Computed values

monoclinic ordered ZnS0.5Se0.25Te0.25 [#12] by r²SCAN → formation enthalpy -0.5 eV per atom
LiAlO2 [I-42d] by RPA@r2SCAN → formation enthalpy -3.0 eV per atom [measured: LiAlO2 (P41212): formation enthalpy -1190 kJ/mol (298 K, Kubaschewski's thermochemical tables)]
Y4Zr3ScP4 [C2/m] by PBEsol → formation enthalpy -1.2 eV per atom
rhombohedral Cd6 S2 Se5 Zn1 [#160] by PET-OMAD-S (machine-learned potential) → formation enthalpy -0.6 eV per atom
tetragonal C2 Ge2 La2 Pb1 Si1 W4 [#107] by r²SCAN → formation enthalpy -0.2 eV per atom
orthorhombic Cu1 Ge1 Ir1 S4 [#74] by r2SCAN+D3(BJ) → formation enthalpy -0.6 eV per atom
trigonal S3 Se3 V1 Zr2 [#156] by HSE06 (remark: doubtful: it includes the strain energy of another functional's geometry) → formation enthalpy -1.4 eV per atom
Pb3SnSe2Te2 [R3m] by PET-MAD-S 1.6 (machine-learned potential) → formation enthalpy -0.5 eV per atom
tetragonal In2 Ni1 [#123] by r²SCAN → formation enthalpy -0.1 eV per atom
tetragonal Ag1 Cu1 [#129] by PET-MAD-S 1.6 (machine-learned potential) → formation enthalpy 0.1 eV per atom
orthorhombic Ca6 Ni3 Pd2 Rh1 [#71] by r²SCAN → formation enthalpy -0.2 eV per atom
rhombohedral ordered AgSn0.5Ge0.5Br3 [#146] by HSE06 → formation enthalpy -0.7 eV per atom
orthorhombic Co1 Cu1 Pt2 [#47] by LDA → formation enthalpy -0.1 eV per atom
hexagonal C1 Nb2 Zn1 [#194] by RPA@r2SCAN → formation enthalpy -0.4 eV per atom
rhombohedral ordered BeHg0.5Zn0.5S2 [#160] by OFR2 → formation enthalpy -0.8 eV per atom
hexagonal Ag1 Bi1 Cu1 [#186] by WC (remark: doubtful: it includes the strain energy of another functional's geometry) → formation enthalpy 0.2 eV per atom
tetragonal Ag1 Pt2 Zr1 [#139] by PBEsol → formation enthalpy -0.8 eV per atom
In6BAs7 [R3m] by N12 → formation enthalpy 0.0 eV per atom
rock-salt InSe [Fm-3m] by RPA@r2SCAN → formation enthalpy -0.5 eV per atom [measured: InSe (phase not stated): formation enthalpy -118 kJ/mol, or -0.6115 eV/atom (powder, 298.15 K, uncertainty 13 kJ/mol, auxiliary data not documented, oxygen combustion calorimetry)]
hexagonal Cu1 In2 Pt1 Ti2 [#187] by HSE06 → formation enthalpy -0.4 eV per atom
tetragonal Ca1 Li2 Pt1 [#123] by HSE06 → formation enthalpy -0.4 eV per atom
trigonal Al3 Rh1 Ti2 [#156] by PET-OMat-S (machine-learned potential) → formation enthalpy -0.3 eV per atom
PbGe3 [R-3m] by HSE06 → formation enthalpy 0.2 eV per atom
CdSrMgMoO6 [F-43m] by PBEsol → formation enthalpy -2.1 eV per atom